First-principles data

CdCl2-type CoCl2; DFT-LDA; cell volume per atom 18.3 Å³ per atom [measured: volume = 21.09 Å³/atom (diffraction)]
ordered Sn0.8Ge0.2Te (space group I4/mmm); r²SCAN; cell volume per atom 31.3 Å³ per atom
C2HgN2S2 (space group C2/m); HSE06+D3; cell volume per atom 20.7 Å³ per atom [measured: volume = 20.12 Å³/atom (diffraction)]
Fe4Co3Ni (space group I4/mmm); N12; cell volume per atom 11.0 Å³ per atom
Cs3Ag2Cl3IBr (space group I-4m2); r²SCAN; cell volume per atom 39.3 Å³ per atom
CuNi2In (space group I-4m2); r²SCAN; cell volume per atom 13.0 Å³ per atom
RuCo3Ni3 (space group R3m), (0001) in-plane biaxial strain of +2.25%; PET-OMat-S (machine-learned potential); cell volume per atom 11.8 Å³ per atom
La4PdPt3Si4 (space group C2); GGA-PBEsol; cell volume per atom 21.6 Å³ per atom
Sr7In3O2 (space group Cmmm), +2% strain applied along the [100] axis; r²SCAN; cell volume per atom 28.9 Å³ per atom
Ti2Nb2RuAl7 (space group Imm2); GGA-PBEsol; cell volume per atom 15.4 Å³ per atom
VMo3 (space group Fm-3m), at 7.5 gigapascals; GGA-PBEsol; cell volume per atom 14.3 Å³ per atom
RhSnTe (space group P21/c), -1.5% biaxial strain in the (010) plane; MACE-MPA-0 (machine-learned potential); cell volume per atom 22.6 Å³ per atom
Ba2MgSeO6 (space group Fm-3m), +1.2% biaxial strain in the (001) plane; GGA-PBEsol; cell volume per atom 12.6 Å³ per atom
ordered NbS1.5Te0.25Se0.25 (space group Pm); rev-vdW-DF2; cell volume per atom 20.4 Å³ per atom
Cu3AsCl3 (space group Pm); GAM; cell volume per atom 23.7 Å³ per atom
MgAgAs-type TiPtGe, +1.5% strain applied along the [110] axis; GGA-PBEsol; cell volume per atom 17.4 Å³ per atom
Na2PdF3Cl (space group Amm2); r²SCAN; cell volume per atom 15.5 Å³ per atom
CoNiV2Sb4 (space group P-3m1), (0001) in-plane biaxial strain of -1.5%; PET-OMAD-S (machine-learned potential); cell volume per atom 17.5 Å³ per atom
Ti4CoGa3 (space group P4/mmm); PET-OMat-S (machine-learned potential); cell volume per atom 15.1 Å³ per atom
Hf3CoNi2Si3 (space group P3m1), +1.5% strain applied along the [0001] axis; SevenNet-0 (machine-learned potential); cell volume per atom 16.3 Å³ per atom
SrCu4Sn2 (space group I4/mcm), (001) in-plane biaxial strain of +1.2%; r²SCAN; cell volume per atom 18.8 Å³ per atom
PbHg4S5 (space group I4/mmm), at 0.5 gigapascals; PET-OMat-S (machine-learned potential); cell volume per atom 22.6 Å³ per atom
ScAgSe2 (space group P-3m1), +0.75% biaxial strain in the (10-10) plane; mBEEF; cell volume per atom 22.3 Å³ per atom
Sc2S3 (space group Fddd), +1.6% uniaxial strain along [001]; r²SCAN; cell volume per atom 21.5 Å³ per atom
ordered Si0.5Ge0.5 (space group P-4m2); Tersoff (force field); cell volume per atom 21.3 Å³ per atom
Sn2S3 (space group R-3m); rVV10; cell volume per atom 25.1 Å³ per atom [measured: Sn2S3 (Pnma): volume = 23.34 Å³/atom (diffraction)]
In2GaBAs4 (space group I-42m); r²SCAN; cell volume per atom 22.8 Å³ per atom
CoNiSi4 (space group Pmmn), (100) in-plane biaxial strain of +1.5%; GFN1-xTB (tight binding) (remark: doubtful: it relaxed to a cell whose proportions differ from the given one's by over 8%); cell volume per atom 14.7 Å³ per atom
MgNi4Ga3 (space group R-3m), at 8 gigapascals; PET-OMat-S (machine-learned potential); cell volume per atom 12.0 Å³ per atom
Pd3Ag2Sb (space group Cmmm); PET-OMat-S (machine-learned potential); cell volume per atom 17.1 Å³ per atom
Y4SiO8 (space group C2/m), at 1.5 gigapascals; GGA-PBEsol; cell volume per atom 13.3 Å³ per atom
InO (space group P4_12_12); MACE-MPA-0+D3(BJ) (machine-learned potential); cell volume per atom 22.6 Å³ per atom